First-principles data

Compound & Space group & Case & experiment & Method & Remark & Result \\
\hline
Sr2HfPbO6 & P4/mmm & - & - & LDA & doubtful: it includes the strain energy of another functional's geometry & formation energy -2.83 eV/atom \\
BiIn2SbTe6 & - & freestanding sheet & - & HSEsol & doubtful & electron affinity 5.20 eV \\
rutile SnO2 & P42/mnm & started as Imma & C44 103.1 GPa (single crystal, 300 K) & MACE-MPA-0 (machine-learned potential) & - & elastic constant C44 86.04 GPa; energy relative to the rutile structure 0.000 meV/atom \\
palladium monosulfide & #131 & - & PdS (P42/m): volume 17.07 Å³/atom (diffraction) & r2SCAN & - & volume 18.9 Å³/atom \\